Simulation summary

[RPA@r²SCAN] Rh7Ga (Fm-3m, no. 225): energy of formation = -0.19 eV per atom
[optB88-vdW] ordered YSc0.5In0.5N2 (Cmmm, no. 65), -3% uniaxial deformation along [010]: energy relative to the unstrained cell = 9.830 meV/atom, uniaxial stress, positive in tension = -7.901 GPa
[MACE-MPA-0 (machine-learned potential)] weberite-type Y3TaO7 (C222_1, no. 20): energy of formation = -3.56 eV per atom
[HSE06] WMoRu2 (Pmmm) (remark: doubtful: it includes the strain energy of another functional's geometry): energy of formation = 0.09 eV per atom
[HISS] ZrFe4Pd (F-43m, no. 216): net moment = 1.70 μB per atom
[r²SCAN] Co4Ga3Ge (P4/mmm), +1% uniaxial strain along [110]: net moment = 0.30 μB per atom
[PET-OMAD-S (machine-learned potential)] In4GaNAs4 (I-4, no. 82): elastic constant C44 = 39.97 GPa, Poisson's ratio (Hill average) = 0.299, Vickers hardness (empirical estimate) = 4.554 GPa, longitudinal speed of sound in a polycrystal = 4.255 km/s, transverse speed of sound in a polycrystal = 2.278 km/s, elastic Debye temperature = 262.3 K
[GGA-PBEsol] Ag2LiAsTeSe3 (P1, no. 1): bulk modulus = 25 GPa
[MACE-MPA-0 (machine-learned potential)] Hg2ZnSSe2 (Imm2, no. 44): shear modulus (Hill average) = 15.78 GPa, Young's modulus (Hill average) = 42.40 GPa, Poisson's ratio (Hill average) = 0.344, longitudinal speed of sound in a polycrystal = 3.135 km/s, transverse speed of sound in a polycrystal = 1.530 km/s, elastic Debye temperature = 170.7 K
[LDA] θ-Ni2Si (P63/mmc): volume = 10.4 Å³ per atom [measured: volume 10.51 Å³/atom (diffraction)]
[r²SCAN] Ag2HgGeTe4 (I-42m, no. 121), +1% isotropic strain within the (100) plane: energy relative to the unstrained cell = 0.778 meV/atom, mean in-plane stress, positive in tension = 0.390 GPa
[r²SCAN] AgBaAs (P-6m2, no. 187) (remark: doubtful: the gap is so narrow that the bands may be crossed or inverted): calculated smallest direct gap = 0.773 eV
[MACE-MPA-0 (machine-learned potential)] In2BAl2N5 (R3m, no. 160) (remark: without LO-TO splitting): top optical phonon = 1069 cm⁻¹
[optB88-vdW] ZrVAs2 (P6_3mc, no. 186), same cell size and shape as ZrTiAs2: calculated band gap = 0.00 eV
[PET-MAD-S 1.6 (machine-learned potential)] HgCd2SSe2 (P3m1): volume = 27.9 Å³ per atom
[r²SCAN] CsRbH4N2 (Pm): static permittivity = 19.8
[GGA-PBEsol] ordered AlP0.5As0.25Sb0.25 (R3m, no. 160), +3% biaxial (0001) strain at constant perpendicular cell length: energy relative to the unstrained cell = 21.12 meV/atom, mean in-plane stress, positive in tension = 4.606 GPa
[PET-OMAD-S (machine-learned potential)] MgGePN (I2_12_12_1, no. 24): shear modulus (Hill average) = 38.69 GPa, Young's modulus (Hill average) = 101.4 GPa, highest zone-centre vibration of the computed cell = 590.0 cm⁻¹, energy of mixing from MgGeP2 and MgGeN2 in the I-42d structure = 180.0 meV/atom, Poisson's ratio (Hill average) = 0.311, longitudinal speed of sound in a polycrystal = 6.200 km/s
[PET-OMat-S (machine-learned potential)] TiV2Mn3 (P4/mmm, no. 123): elastic constant C44 = 68.25 GPa, Poisson's ratio (Hill average) = 0.301, longitudinal speed of sound in a polycrystal = 6.739 km/s, transverse speed of sound in a polycrystal = 3.595 km/s, elastic Debye temperature = 517.9 K
[rVV10] As5P3 (P3m1, no. 156), +1% uniaxial deformation along [11-20]: density of states within about 0.2 eV of the Fermi level = 0.148 states/eV per atom, energy relative to the unstrained cell = 0.796 meV/atom, uniaxial stress, positive in tension = 1.002 GPa
[HSE06] Fe8Co2AlSn (I4/mmm, no. 139): energy of formation = -0.08 eV per atom
[HSE06] Ag2Pb2BrCl5 (Cm): energy of formation = -0.95 eV per atom
[LDA] ordered ZnS0.8Se0.2 (I-4, no. 82): energy of formation = -0.89 eV per atom
[r²SCAN+D3(BJ)-ATM] K2LiScI3Br3 (Cm, no. 8) (remark: doubtful: it includes the strain energy of another functional's geometry): energy of formation = -1.92 eV per atom